[r2SCAN0] Cr2O3 (R-3c): isotropic shear modulus = 136 GPa, isotropic Young's modulus = 345 GPa, isotropic Poisson's ratio = 0.273, elastic constant C11 = 412 GPa, elastic constant C12 = 168 GPa, elastic constant C13 = 182 GPa; vs measured: shear modulus 123.2 GPa (eskolaite, single crystal, 298 K, isotropic average), Young's modulus 276 GPa (probably elevated), Poisson's ratio 0.266 (isotropic average of measured elastic constants), C11 374 GPa (eskolaite, 298 K), C12 148 GPa (eskolaite, 298 K), C13 175 GPa (single crystal)
[r2SCANh] hexagonal Ta₄AlC₃ (#194): isotropic shear modulus = 161 GPa, isotropic Young's modulus = 401 GPa, isotropic Poisson's ratio = 0.241, elastic constant C11 = 501 GPa, elastic constant C12 = 147 GPa, elastic constant C13 = 142 GPa; vs measured: shear modulus 132 GPa, Young's modulus 324 GPa (β, 413 MAX phase), Poisson's ratio 0.23 (β)
[LAK] tetragonal thallium indium diselenide (#140): isotropic shear modulus = 10.6 GPa, isotropic Young's modulus = 27.7 GPa, isotropic Poisson's ratio = 0.309, elastic constant C11 = 34.6 GPa, elastic constant C12 = 15.8 GPa, elastic constant C13 = 13.0 GPa; vs measured: C11 42.11 GPa (single crystal, ultrasonic pulse-echo overlap), C12 12.59 GPa (single crystal, ultrasonic pulse-echo overlap), C13 8.93 GPa (single crystal, ultrasonic pulse-echo overlap)
[r2SCAN+D3] sillenite-type bismuth silicon oxide: isotropic shear modulus = 35.1 GPa, isotropic Young's modulus = 90.0 GPa, isotropic Poisson's ratio = 0.280, elastic constant C11 = 139 GPa, elastic constant C12 = 32.6 GPa, elastic constant C13 = 32.6 GPa; vs measured: shear modulus 33 GPa, Young's modulus 84 GPa, Poisson's ratio 0.28, C11 128 GPa (295 K), C12 29.7 GPa (cubic, single crystal, 298 K)
[revTPSS] hcp Tb (P63/mmc): isotropic shear modulus = 25.4 GPa, isotropic Young's modulus = 63.1 GPa, isotropic Poisson's ratio = 0.244, elastic constant C11 = 73.3 GPa, elastic constant C12 = 21.5 GPa, elastic constant C13 = 23.4 GPa; vs measured: shear modulus 22.8 GPa (hcp), Young's modulus 58.6 GPa, Poisson's ratio 0.264, C11 69.2 GPa (single crystal), C12 25 GPa (hexagonal, single crystal, 298 K), C13 22.99 GPa (single crystal, 295 K, ultrasonic pulse superposition)
[HSEsol] Mg2Si (Fm-3m): isotropic shear modulus = 50.7 GPa, isotropic Young's modulus = 118 GPa, isotropic Poisson's ratio = 0.167, elastic constant C11 = 128 GPa, elastic constant C12 = 24.5 GPa, elastic constant C13 = 24.5 GPa; vs measured: shear modulus 47.6 GPa (Voigt average from measured stiffnesses), Young's modulus 120 GPa (antifluorite), Poisson's ratio 0.18, C11 121 GPa (single crystal, 298 K, adiabatic), C12 22 GPa (300 K)
[r2SCAN] chalcopyrite AgGaSe2 (I-42d): isotropic shear modulus = 17.2 GPa, isotropic Young's modulus = 47.0 GPa, isotropic Poisson's ratio = 0.364, elastic constant C11 = 76.5 GPa, elastic constant C12 = 49.7 GPa, elastic constant C13 = 49.9 GPa; vs measured: C11 80.1 GPa (inelastic neutron scattering), C12 51.6 GPa (inelastic neutron scattering), C13 52.6 GPa (inelastic neutron scattering)
[r2SCANh] monoclinic zirconia: isotropic shear modulus = 94.4 GPa, isotropic Young's modulus = 244 GPa, isotropic Poisson's ratio = 0.291, elastic constant C11 = 329 GPa, elastic constant C12 = 181 GPa, elastic constant C13 = 88.9 GPa; vs measured: shear modulus 97 GPa (monoclinic, polycrystal, extrapolated to zero porosity), Young's modulus 240 GPa (monoclinic, ceramic), Poisson's ratio 0.3 (monoclinic, ceramic)
[PBE+D3] chalcopyrite copper gallium sulfide (#122): isotropic shear modulus = 36.4 GPa, isotropic Young's modulus = 95.6 GPa, isotropic Poisson's ratio = 0.311, elastic constant C11 = 114 GPa, elastic constant C12 = 69.2 GPa, elastic constant C13 = 70.0 GPa
[HSE06+D3] otavite (cadmium carbonate) (#167): isotropic shear modulus = 37.8 GPa, isotropic Young's modulus = 102 GPa, isotropic Poisson's ratio = 0.344, elastic constant C11 = 201 GPa, elastic constant C12 = 103 GPa, elastic constant C13 = 82.1 GPa
[PBE0] hexagonal close-packed osmium: isotropic shear modulus = 311 GPa, isotropic Young's modulus = 762 GPa, isotropic Poisson's ratio = 0.224, elastic constant C11 = 854 GPa, elastic constant C12 = 243 GPa, elastic constant C13 = 250 GPa; vs measured: shear modulus 275.2 GPa (single crystal, Hill average of measured single-crystal constants), Young's modulus 620 GPa (hexagonal, 298 K), Poisson's ratio 0.25 (hexagonal, 293 K), C11 749.5 GPa (single crystal, 300 K), C12 229.9 GPa (single crystal, 300 K), C13 217.8 GPa (single crystal, 300 K)
[OFR2] wurtzite cadmium sulfide (#186): isotropic shear modulus = 16.2 GPa, isotropic Young's modulus = 44.6 GPa, isotropic Poisson's ratio = 0.379, elastic constant C11 = 85.0 GPa, elastic constant C12 = 53.8 GPa, elastic constant C13 = 46.0 GPa; vs measured: shear modulus 15 GPa, Young's modulus 42 GPa (hexagonal, 293 K, polycrystal average from single-crystal data), Poisson's ratio 0.38 (hexagonal, polycrystal, 293 K), C11 85.6 GPa, C12 52.12 GPa (quoted from Bolef et al.), C13 51 GPa
[revPBE+D3] CaWO4 (I41/a): isotropic shear modulus = 35.3 GPa, isotropic Young's modulus = 91.5 GPa, isotropic Poisson's ratio = 0.297, elastic constant C11 = 138 GPa, elastic constant C12 = 57.2 GPa, elastic constant C13 = 43.1 GPa; vs measured: shear modulus 37 GPa, Young's modulus 96 GPa, Poisson's ratio 0.299 (tetragonal, 293 K, Hill average of single-crystal elastic constants), C11 143 GPa (single crystal, 293 K), C12 65.9 GPa (4.2 K, ultrasound velocities), C13 56.17 GPa (300 K, ultrasound velocities)
[AM05] rock-salt TiN (Fm-3m): isotropic shear modulus = 203 GPa, isotropic Young's modulus = 498 GPa, isotropic Poisson's ratio = 0.225, elastic constant C11 = 649 GPa, elastic constant C12 = 127 GPa, elastic constant C13 = 127 GPa; vs measured: shear modulus 210 GPa (polycrystal, 298 K), Young's modulus 440 GPa, Poisson's ratio 0.25, C11 625 GPa (cubic), C12 165 GPa (cubic)
[LAK] tetragonal NaBH₄ (sodium borohydride) (#137): isotropic shear modulus = 12.7 GPa, isotropic Young's modulus = 32.5 GPa, isotropic Poisson's ratio = 0.283
[HSE06+D3] Co₃Al₂Si₃O₁₂ garnet (remark: D3 may have made this false; near a switch in D3): isotropic shear modulus = 98.3 GPa, isotropic Young's modulus = 252 GPa, isotropic Poisson's ratio = 0.282, elastic constant C11 = 328 GPa, elastic constant C12 = 126 GPa, elastic constant C13 = 126 GPa
[HSEsol] monoclinic Mg₇Si₄O₁₄(OH)₂ (#5): isotropic shear modulus = 97.3 GPa, isotropic Young's modulus = 240 GPa, isotropic Poisson's ratio = 0.235
[HSEsol] B1 magnesium oxide: isotropic shear modulus = 139 GPa, isotropic Young's modulus = 329 GPa, isotropic Poisson's ratio = 0.184, elastic constant C11 = 326 GPa, elastic constant C12 = 97.4 GPa, elastic constant C13 = 97.4 GPa; vs measured: shear modulus 130.3 GPa (periclase, 298 K), Young's modulus 315 GPa (ceramic, 293 K), Poisson's ratio 0.18 (298 K), C11 297.08 GPa (single crystal, 298 K), C12 95.36 GPa
[r2SCANh] orthorhombic Tl₂SeO₄ (thallium selenate) (#62): isotropic shear modulus = 6.86 GPa, isotropic Young's modulus = 18.7 GPa, isotropic Poisson's ratio = 0.363, elastic constant C11 = 29.9 GPa, elastic constant C12 = 18.2 GPa, elastic constant C13 = 15.3 GPa
[SCAN] magnesium aluminate spinel (#227): isotropic shear modulus = 108 GPa, isotropic Young's modulus = 277 GPa, isotropic Poisson's ratio = 0.276, elastic constant C11 = 291 GPa, elastic constant C12 = 164 GPa, elastic constant C13 = 164 GPa; vs measured: shear modulus 108.5 GPa (spinel, 298 K, isotropic average), Young's modulus 240 GPa (spinel, ceramic, 293 K), Poisson's ratio 0.26 (spinel, ceramic, Raytran spinel), C11 279 GPa (cubic, single crystal), C12 153 GPa (spinel, single crystal, 298 K)
[LDA] B2 TiFe: isotropic shear modulus = 103 GPa, isotropic Young's modulus = 268 GPa, isotropic Poisson's ratio = 0.304, elastic constant C11 = 442 GPa, elastic constant C12 = 120 GPa, elastic constant C13 = 120 GPa; vs measured: C11 310 GPa (B2 (CsCl type), ultrasonic resonance and velocity), C12 86 GPa (B2 (CsCl type), ultrasonic resonance and velocity)
[rev-vdW-DF2] dhcp La (P63/mmc): isotropic shear modulus = 17.5 GPa, isotropic Young's modulus = 43.3 GPa, isotropic Poisson's ratio = 0.233, elastic constant C11 = 52.7 GPa, elastic constant C12 = 19.2 GPa, elastic constant C13 = 10.4 GPa; vs measured: shear modulus 15 GPa (α, hexagonal), Young's modulus 38.4 GPa (hexagonal, 298 K), Poisson's ratio 0.28 (polycrystal, 295 K)
[HSE06+D3] chalcopyrite copper gallium diselenide: isotropic shear modulus = 31.7 GPa, isotropic Young's modulus = 83.3 GPa, isotropic Poisson's ratio = 0.314, elastic constant C11 = 100 GPa, elastic constant C12 = 60.9 GPa, elastic constant C13 = 62.4 GPa
[HSE06+D3] cubic LaRu₄Sb₁₂ (#204) (remark: perhaps far from converged in the k-mesh): isotropic shear modulus = 62.7 GPa, isotropic Young's modulus = 161 GPa, isotropic Poisson's ratio = 0.286, elastic constant C11 = 249 GPa, elastic constant C12 = 64.4 GPa, elastic constant C13 = 64.4 GPa; vs measured: C11 167.6 GPa (single crystal, 77 K, ultrasound)